Calculations on GeSnS2Se2 (space group P3m1) with rev-vdW-DF2 yield a density of 4.984 g/cm³, a mean distance to the nearest neighbour of 2.588 Å, a lattice constant a of 3.655 Å, a lattice constant c of 23.81 Å and a mean distance from the Ge site to its 6 nearest neighbours of 2.550 Å.
With hybrid DFT (HSE06), we obtain for ZrCe<sub>3</sub>O<sub>8</sub> (space group C2/m, monoclinic) a calculated band gap of 3.66 eV.
Calculations on Al<sub>2</sub>YTiO<sub>6</sub> (space group P4/mmm, tetragonal) with DFT (PBEsol) yield a formation energy of -2.85 eV/atom.
Calculations on Ta<sub>2</sub>LuLaO<sub>8</sub> (space group C2, monoclinic) with DFT (PBEsol) yield a volume of 12.6 Å³/atom.
With DFT (PBE), we obtain for AgCuAl (space group Imm2) (+1% uniaxial strain along [001]) a lattice constant a of 3.148 Å, a lattice constant b of 3.148 Å, a lattice constant c of 8.972 Å, a density of 7.413 g/cm³, a mean distance to the nearest neighbour of 2.622 Å and a shortest distance from Cu to its first shell of neighbours of 2.559 Å.
With PET-OMat-S (machine-learned potential), we obtain for ZB GaAs (-2.4% biaxial strain parallel to (001), zero out-of-plane strain) a lowest optical phonon at the zone centre (negative if imaginary) of 266.3 cm⁻¹.
Calculations on Zr<sub>4</sub>CN<sub>2</sub> (space group I4/mmm, tetragonal) (+1% strain applied along the [110] axis) with DFT (PBEsol) yield a density of states within about 0.2 eV of the Fermi level of 0.516 states/eV per atom, an energy relative to the unstrained cell of 1.039 meV/atom and a uniaxial stress, positive in tension of 2.433 GPa.
Calculations on Sn<sub>4</sub>PbSeTe<sub>4</sub> (space group I4mm, tetragonal) with hybrid DFT (HSE06) (remark: doubtful: the step to a band edge, which was taken from another method's bands, may not hold here) yield a calculated smallest direct gap of 0.421 eV.
With PET-MAD-S 1.6 (machine-learned potential), we obtain for WNbCN (space group Pmn2<sub>1</sub>, orthorhombic) a volume of 10.8 Å³/atom.
Calculations on SnZn<sub>2</sub>SiO<sub>6</sub> (space group R3, rhombohedral) (shear strain of +2.25% between the [0001] and [1-100] directions) with CHGNet 0.3.0 (machine-learned potential) yield an energy relative to the unstrained cell of 1.007 meV/atom and a shear stress of 1.410 GPa.
With PBE+U, we obtain for FeK<sub>3</sub>As<sub>2</sub>O<sub>8</sub> (space group C2/c, monoclinic) a calculated gap between filled and empty bands at the mesh's k-points, which can be wider than the band gap (0 if under 0.1 eV) of 2.37 eV.
With DFT (PBEsol), we obtain for SnHgMgGeO<sub>6</sub> (space group R3, rhombohedral) a formation energy of -1.68 eV/atom.
Calculations on Mn<sub>3</sub>AsO<sub>7</sub> (space group R3m, rhombohedral) with DFT (r2SCAN) yield a largest spin moment on one atom of 3.830 μB.
Calculations on K<sub>3</sub>Ba (space group Fm-3m, cubic) with DFT (PBE) (remark: doubtful) yield a mean Fermi velocity of 4.546 10⁵ m/s.
Calculations on 10H-ZnS (+1.6% equibiaxial strain in (10-10)) with PET-MAD-S 1.6 (machine-learned potential) yield a volume of 20.0 Å³/atom. Experimentally, unstrained ZnS (10-layer polytype, P63mc) has a volume of 19.76 Å³/atom (diffraction).
With DFT-LDA, we obtain for Ni<sub>2</sub>Pt<sub>3</sub>Mn<sub>3</sub> (space group P4mm, tetragonal) (remark: not the ground state; doubtful: it includes the strain energy of another functional's geometry) a formation energy of 0.07 eV/atom.